[GGA-PBE] HfPdSi (Pnma): lattice constant a = 6.601 Å, lattice constant b = 3.894 Å, lattice constant c = 7.610 Å, density = 10.63 g/cm³, mean distance to the nearest neighbour = 2.578 Å, shortest distance from Pd to its first shell of neighbours = 2.495 Å [measured: a = 6.57, b = 3.874, c = 7.565 Å (diffraction, on the paper's own axes)]
[GGA-PBE] C54-TiSi2, under biaxial strain of +1% in the (001) plane: lattice constant a = 4.854 Å, lattice constant b = 8.350 Å, lattice constant c = 8.537 Å, density = 3.994 g/cm³, mean distance to the nearest neighbour = 2.545 Å, shortest distance from Si to its first shell of neighbours = 2.537 Å [measured: TiSi2 (Fddd): a = 4.8, b = 8.268, c = 8.552 Å (diffraction, on the paper's own axes); unstrained TiSi2 (orthorhombic, Fddd): density 3.9 g/cm³]